Simulation summary

Formula  Space group  Case  Functional  Remark  Result  observed
tetragonal perovskite SrRuO$_{3}$  I4/mcm  +2% uniaxial strain along [001]  PBEsol+DMFT  -  highest long-lived on-site d-electron moment in the paramagnetic (PM) phase 1.199 Bohr magnetons; largest unscreened (instantaneous) d-shell local moment 1.846 Bohr magnetons; quasiparticle mass renormalization 2.614  -
P$_{2}$O$_{2}$Se  I4/mmm  -  LDA  -  average DOS within approximately ±0.2 eV of the Fermi level 0.132 states/eV per atom  -
LaTi$_{2}$Zn  P4/mmm  -  r2SCAN+D3(BJ)-ATM  doubtful  average DOS within approximately ±0.2 eV of the Fermi level 0.759 states/eV per atom  -
TiPtSi  F$\bar{4}$3m  at 2 GPa  SCAN+rVV10  -  volume 16 Å3/atom  -
Mo$_{2}$O$_{3}$  R$\bar{3}$c  +1.5% uniaxial strain along [11-20], other dimensions held  HSE12s  -  average DOS within approximately ±0.2 eV of the Fermi level 0.113 states/eV per atom  -
InS  R3m  -2.4% biaxial strain in the (0001) plane  r2SCAN+D3(BJ)  -  volume 26 Å3/atom  unstrained InS (Pnnm): volume 23.29 Å³/atom (diffraction)
CdZn$_{3}$Se$_{3}$Te  Cm  -  TASK  -  conduction-band effective mass 0.16 mₑ  -
MgTiNi2  Fm-3m  -  LDA  -  frequency of the lowest Γ-point optical mode (negative values denote imaginary frequencies) 142.0 cm-1  -
CoNiTe$_{2}$O$_{2}$  P4mm  -  PBEsol+SOC  -  calculated bandgap 0.0 eV  -
Y$_{2}$AlGaN$_{4}$  C2/m  -  HSE06  -  calculated direct band gap 2.747 eV  -
Ca$_{2}$LaInN  P4/mmm  -  PBEsol  -  c$_{33}$ 116.3 GPa; c$_{44}$ 45.06 GPa; intraband plasma frequency ω$_{p}$ (isotropic average) 2.991 eV; intraband plasma energy for polarisation parallel to the basal plane 3.088 eV; Drude plasma energy ħω_p along the c axis 2.787 eV; orientation-averaged ρλ product 17.80 10⁻¹⁶ Ω m²  -
In$_{2}$Bi$_{2}$Se$_{5}$  P$\bar{3}$m1  -4.5% biaxial strain in the (0001) plane  r2SCAN+D3(BJ)  -  strain energy E$_{s}$ 28.14 meV/atom; mean biaxial stress (tension positive) -3.870 GPa  -
CdZnSSe  P3m1  -2.4% biaxial strain in the (0001) plane  PET-MAD-S 1.6 (machine-learned potential)  -  volume 23 Å3/atom  -
CsBiTe$_{2}$  R$\bar{3}$m  -  LDA  doubtful: it includes the strain energy of another functional's geometry  formation energy from the elements -0.6 eV atom⁻¹  -
FeAl  Imma  at 2 GPa  PBEsol  without LO-TO splitting  highest-frequency Γ mode without LO–TO splitting 393 cm-1  -
CsNO$_{2}$  Amm2  -  LAK  -  volume 20 Å3/atom  -
AgBS2  C2/c  -3% biaxial strain in the (001) plane, other dimensions held  rVV10  -  frequency of the lowest Γ-point optical mode (negative values denote imaginary frequencies) 33.81 cm-1  -
cubic Cs2NaAlF6  Fm-3m  -1% biaxial strain in the (001) plane  LDA  -  calculated direct band gap 7.371 eV  -
Zn$_{2}$CdSe$_{2}$Te  Cmc2$_{1}$  -  optB86b-vdW  -  calculated direct band gap 0.848 eV  -
Au2InAlTe4  I-4  -  r2SCAN  -  D$_{calc}$ 6.861 g/cm³; mean NN distance 2.696 Å; lattice parameter a 6.348 Å; unit-cell parameter c 12.57 Å; mean bond length between the Au site and its 4 nearest neighbours 2.744 Å  -
NiCu$_{2}$  C2/m  -  SevenNet-0 (machine-learned potential)  without LO-TO splitting  highest-frequency Γ mode without LO–TO splitting 249 cm-1  -
Hf$_{4}$GaSnN$_{2}$  P$\bar{6}$m2  -  PBEsol  -  volume 16 Å3/atom  -
Si  P2$_{1}$/m  -  PBEsol  -  volume 21 Å3/atom  Si (Fd-3m): volume 20.02 Å³/atom (diffraction)
Ti3ZnAl2  P4/mmm  -  HSE12  -  volume 16 Å3/atom  -
Zn$_{3}$Zr$_{2}$TiN$_{6}$  P31m  -  PBEsol  doubtful  conduction-band effective mass 2.25 mₑ  -
LaIrGe  P4/nmm  -  PBEsol  -  bulk modulus B 79 GPa  -
Ge$_{2}$SSe$_{3}$  Cm  -1.2% biaxial strain in the (001) plane  SevenNet-l3i5+D3(BJ) (machine-learned potential)  doubtful: it relaxed to a cell whose proportions differ from the given one's by over 8%  frequency of the lowest Γ-point optical mode (negative values denote imaginary frequencies) 58.30 cm-1  -
AgCuAl$_{2}$O$_{4}$  P$\bar{6}$m2  -1.2% biaxial strain in the (0001) plane  LDA+U  -  static k value 10  -
Y$_{2}$Sc$_{4}$In$_{2}$PN  I4/mmm  -  PBEsol  -  formation energy from the elements -1.0 eV atom⁻¹  -
Cs$_{5}$H$_{4}$F  C2/m  -  r2SCAN  without LO-TO splitting  highest-frequency Γ mode without LO–TO splitting 667 cm-1  -
VRh  Pm$\bar{3}$m  on the lattice of VCo  BLYP  -  net magnetic moment μ 0.8 μ_B/atom  -
AgAlC$_{4}$N$_{4}$  P$\bar{4}$3m  -  WC  -  calculated direct band gap 3.882 eV  -